According to r²SCAN, at 300 K with vibrations, tetragonal Ge₃Nb₅ (space group I4/mcm, tetragonal) has a phonon-corrected volume V at room temperature from the r2SCAN meta-GGA of 16.79 Å³ per atom.

According to r²SCAN, at 300 K with vibrations, hexagonal SeV (space group P6₃/mmc, hexagonal) has a phonon-corrected volume V at room temperature from the r2SCAN meta-GGA of 18.63 Å³ per atom. In the lab, SeV (P63/mmc) shows a volume of 16.59 Å³/atom (diffraction).